First-principles data

| Compound | Space group | Case | Method | Remark | Highest-frequency Γ mode without LO–TO splitting [cm⁻¹] | experiment |
|---|---|---|---|---|---|---|
| monoclinic O3Sb2 | P21/c | -3.6% biaxial strain in the (010) plane, other dimensions held | HSE06+D3(BJ) | without LO-TO splitting | 694 | unstrained O3Sb2 (Pccn): highest zone-centre phonon = 683.3 cm⁻¹ (powder, Raman) |
| orthorhombic PbZr | Cmcm | - | r2SCAN | without LO-TO splitting | 183 | - |